{"compound": "NaCa5TaO8", "space_group": "Immm", "method": "a hybrid's calculation of manganese's light (HSE06 ΔSCF on r²SCAN+U's structure, scaled to measurement)", "Mn⁴⁺ R-line energy [eV]": 1.90}
{"compound": "double perovskite Ba2InNbO6", "method": "a hybrid's calculation of manganese's light (HSE06 ΔSCF on r²SCAN+U's structure, scaled to measurement)", "Mn⁴⁺ R-line energy [eV]": 1.81}